Calculated properties

C₂₀H₁₀N₄S₂ (P1̄) / HSE06+D3(BJ) (remark: doubtful: it includes the strain energy of another functional's geometry) / enthalpy of formation 0.10 eV atom⁻¹
Ni₄Al (I4/m) / r2SCAN / enthalpy of formation -0.29 eV atom⁻¹
MoNi₃Ag₄ (R3m) / r2SCAN (remark: doubtful) / enthalpy of formation 0.35 eV atom⁻¹
RuNi₂Ge₄ (R3̄m) / PBEsol / enthalpy of formation -0.22 eV atom⁻¹
Pb₃Cd₃S₂Se₄ (P3̄m1) / HSE06 / enthalpy of formation -0.58 eV atom⁻¹
YSn₂ (P6/mmm) / SevenNet-0 (machine-learned potential) (remark: doubtful: it relaxed to a cell whose proportions differ from the given one's by over 8%) / enthalpy of formation -0.41 eV atom⁻¹ [experimental value: YSn2 (Cmcm): formation enthalpy = -194.5 kJ/mol, or -0.6721 eV/atom (direct isoperibol calorimetry)]
KTiCl₃ (P6₃/mmc) / SCAN (remark: doubtful: it includes the strain energy of another functional's geometry) / enthalpy of formation -1.94 eV atom⁻¹
C4H8N10O8 (P-1) / r²SCAN+D4 / enthalpy of formation -0.12 eV atom⁻¹